First-principles data

DFT-r2SCAN gives PbTl₂Se₂O₈ (space group R-3m, rhombohedral) a cell length a of 5.781 Å, a lattice parameter c of 22.23 Å, a density ρ of 6.985 g/cm3 and an average nearest-neighbor distance ⟨dNN⟩ of 1.881 Å. DFT-HSE06 predicts that Cd2ZnSe3 (space group Cc) has an average volume per atom of 26.9 Å³/atom. DFT-PBEsol predicts that SrNiSn₂Ge (space group I4mm, tetragonal) has a bulk modulus of 71 GPa. BLYP gives PtGeSTe (space group C2/m) a density of states within about 0.2 eV of the Fermi energy of 0.506 states/eV per atom. DFT-HSE06 predicts that Rh5Au (space group P4/mmm) (on the lattice of Pt5Au) (remark: without LO-TO splitting) has a highest optical phonon frequency at Γ of 194 1/cm. DFT-r2SCAN predicts that NaLiMg₂I₆ (space group Cm, monoclinic) (remark: doubtful) has a directionally averaged hole effective mass (harmonic mean) of 2.422 m₀. DFT-HSE06 predicts that BaGaGe (space group P-6m2, hexagonal) has a density of states within about 0.2 eV of the Fermi energy of 0.365 states/eV per atom and a mean Fermi speed of 6.896 10⁵ m/s. Measurements on unstrained ZrO2 (P21/c) find a band gap of 5.5 eV. PBEsol0 predicts that m-ZrO₂ (ε_[010] = -3.6%, uniaxial) has a calculated VBM–CBM gap of 6.18 eV. HISS gives Sr₂Au₃Ge (space group R-3m, rhombohedral) (+0.75% (0001) biaxial strain) a lowest zone-center optical phonon frequency (negative if imaginary) of 30.77 1/cm. DFT-PBEsol gives Mg₇HgO₈ (space group R-3m, rhombohedral) an average volume per atom of 9.9 Å³/atom. When unstrained MoTe2 (P63/mmc) is measured, the smallest direct gap is 1.06 eV (spectroscopic ellipsometry). r2SCAN0 predicts that 2H-MoTe2 (space group P63/mmc) (-1% uniaxial strain along [1-100]) has a calculated minimum direct band gap of 2.220 eV. DFT-r2SCAN gives TiMnIr₈ (space group P4/m, tetragonal) a density of states within about 0.4 eV of the Fermi energy of 0.692 states/eV per atom, a spin polarization around the Fermi energy of 12.84 %, a Γ-point frequency of the computational cell's topmost phonon branch of 254.6 1/cm, a largest atomic spin magnetic moment of 3.667 μB and a mixing energy relative to MnIr₄ and TiIr₄ in the I4/m structure of -12.76 meV/atom.